ordered Mg0.25Zn0.75O (space group #215) | DFT (PBEsol) | hole effective mass (harmonic mean over directions) 0.584 m_e
SnWTe4 (space group #187) | DFT-LDA (remark: doubtful: it includes the strain energy of another functional's geometry) | E_f 0.05 eV/atom
CoPtOSe (space group #160), +2.25% [1-100] uniaxial strain | optB88-vdW | atomic volume 14.4 Å³/atom
SnZnCu2O4 (space group #164), under biaxial strain of +0.75% in the (0001) plane | rigid-ion Morse (force field) | atomic volume 13.4 Å³/atom
Cu7Ag2NiIn2 (space group #25) | DFT-LDA | E_f 0.07 eV/atom
Al3PAs2 (space group #44), -2% [010] uniaxial strain | GFN1-xTB (tight binding) | strain energy per atom 2.471 meV per atom | axial stress under uniaxial loading (tensile positive) -1.872 GPa
MoW2Si6 (space group #12), under biaxial strain of +1% in the (010) plane | WC | average DOS within approximately ±0.2 eV of the Fermi level 0.093 states/eV per atom
PbCdIn3Ca3 (space group #166) | MACE-MPA-0 (machine-learned potential) | atomic volume 29.1 Å³/atom
VNb3Ti2N6 (space group #156), under biaxial strain of +3% in the (0001) plane | DFT (PBE) | average DOS within approximately ±0.4 eV of the Fermi level 0.569 states/eV per atom
ordered GeS0.25Se0.75 (space group #25), at a pressure of 3 GPa | rev-vdW-DF2 | atomic volume 20.9 Å³/atom
AlNO4 (space group #152) | r2SCAN meta-GGA | calculated smallest valence-to-conduction band gap at the same k-point 6.488 eV
Fe6NbGe6 (space group #191), spin-restricted | DFT (PBE) | atomic volume 13.1 Å³/atom; vs measured: Fe6NbGe6 (P6/mmm): volume 13.40 Å³/atom (diffraction)